MACE-MPA-0 (machine-learned potential) predicts that HfZrAlN3 (P3m1) has an atomic volume of 11 Å³/atom. PET-OMat-S (machine-learned potential) gives rhombohedral ordered PbS₀.₂Se₀.₈ (R3̄m) an atomic volume of 29 Å³/atom. PET-OMat-S (machine-learned potential) gives OsBC (P-6m2) an atomic volume of 10 Å³/atom. LDA predicts that cubic SnTe₂ (Fd3̄m) (biaxial ε_∥ = +3%, (001) plane) has an atomic volume of 30 Å³/atom. r²SCAN gives trigonal TiGeSi₂O₈ (P3m1) an atomic volume of 20 Å³/atom. Experimentally, C (Fd-3m) at ambient pressure has a volume of 5.67 Å³/atom (283 K, diffraction). Tersoff (force field) gives C (Fd-3m) (at 1.5 GPa) an atomic volume of 6 Å³/atom. PBEsol predicts that orthorhombic Zr₃NbN₄ (Cmmm) has an atomic volume of 11 Å³/atom. PBEsol predicts that hexagonal ordered Ta₀.₅Nb₀.₅N (P6̄) has an atomic volume of 11 Å³/atom. PBEsol predicts that CoPd (P3m1) has an atomic volume of 13 Å³/atom. PBE+D3(BJ) predicts that trigonal Bi₆TeSe₅ (P3m1) has an atomic volume of 30 Å³/atom. LDA gives Ru7Ir3 (P-6m2) an atomic volume of 13 Å³/atom. Measurements on unstrained Bi4Se3 (R-3m) find a volume of 30.08 Å³/atom (diffraction). GFN1-xTB (tight binding) gives laitakarite (Bi₄Se₃) (R3̄m) (biaxial ε_∥ = +0.8%, (0001) plane) an atomic volume of 28 Å³/atom. PET-MAD-S 1.6 (machine-learned potential) predicts that Pb3HfNb2O9 (Cmmm) (-1% biaxial strain in the (100) plane) has an atomic volume of 13 Å³/atom. r²SCAN gives tetragonal Pt₆GaPb (P4/mmm) an atomic volume of 16 Å³/atom. Experimentally, InP (F-43m) has a volume of 25.27 Å³/atom (diffraction). GFN1-xTB (tight binding) gives wurtzite InP an atomic volume of 27 Å³/atom. PBE predicts that tetragonal Mn₅NiSb₅As₄ (P4/n) has an atomic volume of 18 Å³/atom. PBEsol predicts that orthorhombic In₂AlPSb₂ (Imm2) has an atomic volume of 29 Å³/atom. MACE-MPA-0 (machine-learned potential) gives rhombohedral ordered InP₀.₇₅As₀.₂₅ (R3̄m) an atomic volume of 22 Å³/atom. PBE+D3(BJ) predicts that monoclinic ordered ZrSe₁.₅S₀.₅ (Cm) (biaxial ε_∥ = -0.5%, (100) plane) has an atomic volume of 23 Å³/atom. PBE gives cubic AgAl₅S₈ (F4̄3m) (P = 6 GPa) an atomic volume of 18 Å³/atom. PBEsol predicts that Sr2TiNbO6 (I4/m) (-1.5% biaxial strain in the (001) plane) has an atomic volume of 12 Å³/atom. PBE+D3(BJ) gives InVS2Se2 (Cm) an atomic volume of 22 Å³/atom. PBE+U gives Cr2AlF9 (Cmcm) an atomic volume of 14 Å³/atom. PBE predicts that trigonal CoPt₂Ni₂Si₄ (P3m1) (-0.5% axial strain in the [0001] direction) has an atomic volume of 14 Å³/atom. PBE+D4 predicts that In2Ga2P3Sb (Amm2) (-0.8% uniaxial strain along [100]) has an atomic volume of 25 Å³/atom. PET-OMat-S (machine-learned potential) predicts that monoclinic NbVO₅ (Cm) (P = 4 GPa) has an atomic volume of 13 Å³/atom. In the lab, unstrained CuGaSe2 (I-42d) shows a volume of 21.76 Å³/atom (293 K, diffraction). PET-OMAD-S (machine-learned potential) gives chalcopyrite CuGaSe₂ (biaxial ε_∥ = +1.6%, (001) plane) an atomic volume of 22 Å³/atom. PBEsol predicts that trigonal Ga₅AlAs₆ (P3m1) (biaxial ε_∥ = -2.4%, (0001) plane) has an atomic volume of 22 Å³/atom. MACE-MPA-0 (machine-learned potential) gives monoclinic Fe₆ZnGe (P2/m) an atomic volume of 12 Å³/atom. PBE predicts that monoclinic Ba₂SrTi₃O₉ (Pm) has an atomic volume of 13 Å³/atom. PBE gives trigonal Y₂GaAlN₄ (P3m1) an atomic volume of 15 Å³/atom. MACE-MPA-0 (machine-learned potential) predicts that monoclinic TiSiO₄ (P2) (biaxial ε_∥ = -3%, (100) plane) has an atomic volume of 15 Å³/atom.